## In7Te10 [R32, no. 155], (02-21) surface
r2SCAN+rVV10 results
specific surface energy: 0.40 J/m²

## AgP3S6 [P2/c]
DFT-r2SCAN results
formation enthalpy: -0.19 eV atom⁻¹

## Ag2HfIn [Fm-3m]
DFT-r2SCAN results
density: 11.13 g/cc
E_hull (compound itself excluded from the hull): 80 meV/atom
cohesive energy Ec: 3.67 eV atom⁻¹
total density of states (TDOS) at EF: 0.33 per eV per atom

## Cr2CaO4 [Pnma, no. 62]
DFT-HSE06 results
proportion of the positive thermal expansion contribution cancelled by negative-Grüneisen phonons at 300 K in HSE06: 0.00 %
full-QHA orientation-averaged linear expansion coefficient αL at 300 K with the HSE06 hybrid functional: 7.5 ×10⁻⁶ K⁻¹
measured: linear thermal expansion coefficient = 9.47 10⁻⁶/K (301 to 973 K, high-temperature synchrotron X-ray diffraction)

## V2Mg2CuO8 [P21/c, no. 14]
r2SCAN+U results
density: 3.95 g/cc
E_hull (compound itself excluded from the hull): 8 meV/atom

## Cu4LaSr2O8 [Cmmm, no. 65], (151) surface
DFT-r2SCAN results
specific surface energy: 0.93 J/m²

## wurtzite-stannite CdCu2SiS4, temperature: 300, mass of: Cd, mass: 55.9
Boltzmann equation in r2SCAN, with Cd's mass set to 55.9 results
coherence fraction κC/(κP + κC) at 300 K from r2SCAN BTE calculations with one element's mass modified: 4.18 %
relative weight of four-phonon processes in the scattering of heat-conducting phonons at 300 K after changing the mass of one atomic species (r2SCAN Boltzmann transport): 13.0 %
phonon MFP at 50% κL accumulation at 300 K from the r2SCAN BTE with the atomic mass of one element modified: 108.8 nm
BTE-calculated LTC along the a axis at 300 K using r2SCAN with one element assigned a different mass: 4.02 W/(m K)
b-direction κph at 300 K from the Peierls–Boltzmann equation at the r²SCAN level, with one element assigned a different atomic mass: 3.41 W/(m K)
phonon thermal conductivity in the c direction at 300 K from the BTE with r2SCAN force constants and one element assigned a different mass: 4.36 W/(m K)

## Sc3Se4 [Cmmm, no. 65], (111) surface
DFT-r2SCAN results
specific surface energy: 0.64 J/m²

## BiLaO3 [R3c, no. 161]
DFT-r2SCAN results
density: 7.68 g/cc
E_hull (compound itself excluded from the hull): 83 meV/atom
cohesive energy Ec: 5.40 eV atom⁻¹

## Al3Fe [P42/mnm, no. 136]
DFT-r2SCAN results
formation enthalpy: -0.21 eV atom⁻¹
measured: Al3Fe (C2/m): formation enthalpy = -105 kJ/mol (298 K)

## NbHfP [P-62m, no. 189]
DFT-r2SCAN results
net magnetization: 0.00 μ_B/atom

## GaAl2N3 [Cm]
HSE06, on the structure from r2SCAN, of the electrons alone, at long wavelengths results
optical birefringence from the HSE06 hybrid functional: 0.038
refractive index from the HSE06 hybrid functional: 2.109
measured: GaAl2N3 (alloy, P63mc): refractive index = 2.174 (film, in the basal plane, prism coupling at 632.8 nm)